Computed values

Crystal, Space group, experimental value, Method, Result
Cs2TlBr5, No. 62, -, r2SCAN+rVV10 shifted to the HSE06 gap, refractive index along the a axis at 589 nm 2.03; refractive index nb at 589 nm 2.15; refractive index for 589 nm light polarised parallel to the c-axis 2.06
Cu3P4S3I3, Pnma, -, r2SCAN+rVV10 shifted to the HSE06 gap, refractive index along the a axis at 589 nm 2.66; refractive index nb at 589 nm 2.67; refractive index for 589 nm light polarised parallel to the c-axis 2.49
La3BiMn8O20, No. 6, -, r2SCAN+U shifted to the HSE06 gap, refractive index at 589 nm nearly parallel to a* 2.33; 589 nm refractive index for polarization 4° off the c-axis 2.50; refractive index nb at 589 nm 2.51
C7H4CoO2S, No. 15, -, r2SCAN+rVV10 shifted to the HSE06 gap, refractive index for 589 nm light polarised parallel to the c-axis 1.90; refractive index nb at 589 nm 1.95; refractive index at 589 nm normal to the bc plane 2.07
C8H8ClCuN2, P-1, -, r2SCAN+rVV10 shifted to the HSE06 gap, "n (λ = 589 nm, E at 21° to a) 1.58; refractive index at 589 nm in a direction 29° from the b axis 1.88; 589 nm refractive index for polarization 47° off the c-axis 1.99"
α-cristobalite GeO2, P41212, "GeO2 (P3121): refractive index = 1.735 (at 589 nm, along c, polarizing microscope); GeO2 (quartz type, P3121): refractive index = 1.697 (single crystal, at 589 nm, in the basal plane)", r2SCAN shifted to the HSE06 gap, no(589 nm) 1.65; refractive index for 589 nm light polarised parallel to the c-axis 1.68
FeVO4, No. 82, -, r2SCAN+U shifted to the HSE06 gap, no(589 nm) 1.86; refractive index for 589 nm light polarised parallel to the c-axis 1.88
CaHf7O15, No. 2, -, r2SCAN shifted to the HSE06 gap, "refractive index at 589 nm in a direction 30° from the b axis 2.05; n (λ = 589 nm, E at 31° to a) 2.09; refractive index n for 589 nm light polarised normal to (001) 2.10"
calcioaravaipaite (Ca2PbAlF9), -, -, r2SCAN shifted to the HSE06 gap + SOC, "refractive index at 589 nm in a direction 45° from the b axis 1.57; n (λ = 589 nm, E at 46° to a) 1.58; 589 nm refractive index for polarization 8° off the c-axis 1.59"
Mn2O(PO4), No. 15, -, r2SCAN+U shifted to the HSE06 gap, "refractive index at 589 nm in a direction 9° from the b axis 1.92; n (λ = 589 nm, E at 49° to a) 2.24; 589 nm refractive index for polarization 17° off the c-axis 3.67"
Ba2LaCr2TaO8, P4/mmm, -, r2SCAN+U shifted to the HSE06 gap, no(589 nm) 2.26; refractive index for 589 nm light polarised parallel to the c-axis 2.48
Li2AgScI6, No. 146, -, r2SCAN+rVV10 shifted to the HSE06 gap, no(589 nm) 2.28; refractive index for 589 nm light polarised parallel to the c-axis 2.26